When ordered W<sub>0.5</sub>Mo<sub>0.5</sub>O<sub>3</sub> [P4mm, no. 99] (ε<sub>biax</sub> = -0.5% in the (001) plane) is calculated with DFT-PBE, the lattice constant a is 5.304 Å, the lattice constant c is 4.093 Å, the density is 5.418 g/cm³, the mean distance to the nearest neighbour is 1.817 Å, the shortest distance from O to its first shell of neighbours is 1.712 Å and the longest distance from O to its first shell of neighbours is 1.907 Å.
When hexagonal BN (ε<sub>biax</sub> = -1% in the (0001) plane) is calculated with optB88-vdW, the energy relative to the unstrained cell is 6.357 meV/atom and the mean in-plane stress, positive in tension is -11.26 GPa.
We ran r2SCAN+D3(BJ) on Pt4S3Se4Te [Cm] and found that its density of states within about 0.4 eV of the Fermi level is 0.283 states/eV per atom.
We ran PBE+D3 on SnO<sub>2</sub> [P6<sub>2</sub>22, no. 180] (remark: doubtful: it includes the strain energy of another functional's geometry) and found that its energy relative to the P3221 structure is 100.5 meV/atom.
When Si5GeSb8 [Pm] is calculated with PET-OMAD-S (machine-learned potential), the lowest optical phonon at the zone centre (negative if imaginary) is -30.24 cm⁻¹.
When AlGa<sub>2</sub>InO<sub>6</sub> [R3, no. 146] (uniaxial strain ε = -4.5% along [1-100]) is calculated with DFT-PBE, the energy relative to the unstrained cell is 17.81 meV/atom and the uniaxial stress, positive in tension is -12.02 GPa.
We ran DFT-PBEsol on SiVN<sub>2</sub>F<sub>2</sub> [Pm, no. 6] and found that its net moment is 0.17 μB per atom.
We ran PBE+D3 on In2GaAlN4 [I-4] (+1.5% biaxial strain in the (001) plane) and found that its volume is 13.5 Å³ per atom.
Measurements on SnPtNd (P-62m) find a = 7.535, c = 4.106 Å (Guinier X-ray powder diffraction). When SnPtNd [P-62m, no. 189] is calculated with DFT-PBE, the density is 10.90 g/cm³, the mean distance to the nearest neighbour is 2.938 Å, the lattice constant a is 7.629 Å, the lattice constant c is 4.153 Å and the mean distance from the Nd site to its 11 nearest neighbours is 3.263 Å.
When ordered SnS<sub>0.5</sub>Se<sub>1.5</sub> [P-3m1, no. 164] (ε<sub>biax</sub> = -1.5% in the (0001) plane) is calculated with PBE+D3(BJ), the volume is 24.4 Å³ per atom.
When InGaAl2O6 [R3] is calculated with DFT-PBEsol, the lattice constant a is 5.006 Å, the lattice constant c is 13.55 Å, the density is 5.667 g/cm³, the mean distance to the nearest neighbour is 1.913 Å, the shortest distance from Ga to its first shell of neighbours is 1.933 Å and the longest distance from Ga to its first shell of neighbours is 2.129 Å.
When Cs2RbF3 [I4/mmm] is calculated with DFT-PBE, the volume is 27.1 Å³ per atom.
We ran PET-OMat-S (machine-learned potential) on Mo<sub>3</sub>Ta<sub>2</sub>CN<sub>4</sub> [P3m1, no. 156] and found that its elastic constant C44 is 163.3 GPa, its Poisson's ratio (Hill average) is 0.270, its longitudinal speed of sound in a polycrystal is 7.226 km/s, its transverse speed of sound in a polycrystal is 4.055 km/s and its elastic Debye temperature is 612.4 K.
We ran HSE06@PBE on a nanosheet of BiSbSe<sub>3</sub> (remark: doubtful) and found that its electron affinity is 4.72 eV.
When Ni<sub>2</sub>CoCu [R-3m, no. 166] is calculated with DFT-PBEsol, the Drude plasma energy (along c) is 5.830 eV, the resistivity times mean free path, ρλ (mean over directions) is 5.809 10⁻¹⁶ Ω m², the resistivity times mean free path, ρλ (in the basal plane) is 5.029 10⁻¹⁶ Ω m² and the resistivity times mean free path, ρλ (along c) is 8.421 10⁻¹⁶ Ω m².
When Ca2Ni6P5 [I4/mmm] (at 4 GPa) is calculated with DFT (r2SCAN), the calculated band gap is 0.00 eV.
When a sheet of Bi2Sb4Te9 (+2% biaxial strain in its plane) is calculated with DFT-PBE, the hole mass (harmonic mean over directions) is 0.954 m_e, the energy relative to the unstrained cell is 5.559 meV/atom and the mean in-plane stress, positive in tension is 1.312 N/m.
We ran DFT-PBEsol on AlBAs<sub>2</sub> [R3m, no. 160] and found that its lowest optical phonon at the zone centre (negative if imaginary) is 85.21 cm⁻¹.
We ran DFT-PBEsol on AgCu2Al [Fm-3m] (remark: without LO-TO splitting) and found that its top optical phonon is 249 cm⁻¹.
We ran DFT-PBEsol on TiSiC<sub>2</sub> [P6<sub>3</sub>mc, no. 186] and found that its volume is 11.6 Å³ per atom.
When ordered W<sub>0.5</sub>Mo<sub>0.5</sub>O<sub>2</sub> [Cm, no. 8] (under an applied pressure of 3 GPa) is calculated with HSE06@PBE, the calculated smallest direct gap is 2.108 eV.
When CSi<sub>7</sub> [Amm2, no. 38] is calculated with DFT-PBEsol, the lattice constant a is 3.634 Å, the lattice constant b is 7.365 Å, the lattice constant c is 10.37 Å, the density is 2.496 g/cm³, the mean distance to the nearest neighbour is 2.141 Å and the shortest distance from C to its first shell of neighbours is 1.987 Å.
When a nanosheet of MoS<sub>2</sub> is calculated with revPBE, the electron affinity is 4.31 eV.
When In3V3N8 [P-6] (-1.6% biaxial strain in the (0001) plane) is calculated with DFT-PBE (remark: doubtful: the gap is so narrow that the bands may be crossed or inverted), the calculated smallest direct gap is 0.775 eV.
We ran r2SCAN+rVV10 on GaIn<sub>3</sub>Te<sub>2</sub>Se<sub>2</sub> [P3m1, no. 156] (under uniaxial strain of -4.5% in the [1-100] direction, other dimensions fixed) and found that its lowest optical phonon at the zone centre (negative if imaginary) is 16.34 cm⁻¹.
When cubic Co<sub>3</sub>O<sub>4</sub> is calculated with LDA+U, the net moment is 0.49 μB per atom.
When ordered W<sub>0.5</sub>Mo<sub>0.5</sub>N [Imm2, no. 44] is calculated with DFT (r2SCAN), the density of states within about 0.4 eV of the Fermi level is 0.527 states/eV per atom and the energy relative to the P-6m2 order with 25% unlike pairs is 5.699 meV/atom.
We ran PET-OMat-S (machine-learned potential) on MoTiN [F222, no. 22] and found that its volume is 12.4 Å³ per atom.
We ran DFT-PBEsol on CdPbSSe [R3m, no. 160] (ε<sub>biax</sub> = +3% in the (11-20) plane) and found that its volume is 24.6 Å³ per atom.
When Ga<sub>2</sub>CrMn [Fm-3m, no. 225] is calculated with rSCAN, the net moment is 1.16 μB per atom.
We ran DFT-PBEsol on Mo5Ni [Cmmm] (at 7.5 GPa) and found that its density of states within about 0.2 eV of the Fermi level is 0.978 states/eV per atom.
We ran DFT-PBEsol on Ti<sub>2</sub>YLaO<sub>6</sub> [P4/mmm, no. 123] and found that its density of states within about 0.2 eV of the Fermi level is 0.393 states/eV per atom.